Computed values

[PBE] Sr2BiTaO6 (I4/m): density = 7.261 g/cm^3, average nearest-neighbor distance = 2.156 Å, a-axis length = 5.922 Å, unit-cell edge length c = 8.621 Å, Ta-site bond length averaged over the 6 nearest neighbours = 2.001 Å
[rigid-ion Morse (force field)] Sr2TiSnO6 (I4/m), (100) in-plane biaxial strain of -4.5%: atomic volume = 12 Å3/atom
[rev-vdW-DF2] TiTaSi2 (P-6m2): atomic volume = 15 Å3/atom
[PBE] Sb2PAsS6 (Cm) (remark: doubtful: it includes the strain energy of another functional's geometry): ΔEf = -0.1 eV/atom
[PBE+D3(BJ)] cristobalite-type boron phosphate (I-4): bulk modulus = 68 GPa; vs expt.: bulk modulus 56 GPa (powder, high-pressure X-ray diffraction)
[PBE] ZrSi4Ge5 (I-4m2): DOS within ~0.2 eV of EF = 0.264 states/eV per atom
[HSEsol] WSSe, 2D sheet: theoretical direct band gap = 2.404 eV
[PBEsol] MgZn4SSe4 (Imm2), using the MgCd4SSe4 cell parameters: theoretical direct band gap = 0.826 eV